DFT results

formula; symmetry; case; experimental value; functional; result
Ta5Mo; C2/m; on the lattice of V5Mo; -; PET-OMat-S (machine-learned potential); lowest optical phonon at the zone centre (negative if imaginary) 136.0 cm⁻¹
V2Sn; I4/mmm; +2% biaxial strain in the (100) plane, other dimensions held; -; GGA-PBEsol; lowest optical phonon at the zone centre (negative if imaginary) 162.1 cm⁻¹
PdSbAs; Pmn2_1, #31; +1.6% biaxial strain in the (001) plane, other dimensions held; -; r2SCAN meta-GGA; lowest optical phonon at the zone centre (negative if imaginary) 82.73 cm⁻¹
Ag2CdSiSSe3; Cm, #8; +1% biaxial strain in the (001) plane; -; SevenNet-0 (machine-learned potential); volume 25.8 Å³/atom
Li2LaPd2; Fmmm; -; -; PET-MAD-S 1.6 (machine-learned potential); highest zone-centre vibration of the computed cell 407.3 cm⁻¹
Ti4MoAl3; I4/mmm; -; -; PET-OMat-S (machine-learned potential); bulk modulus 126 GPa
C40 CrSi2; P6222; -; volume = 12.02 Å³/atom (diffraction); SCAN; volume 11.5 Å³/atom
Be2GeTiP4; I-4; -; -; MACE-MPA-0 (machine-learned potential); lowest optical phonon at the zone centre (negative if imaginary) 91.99 cm⁻¹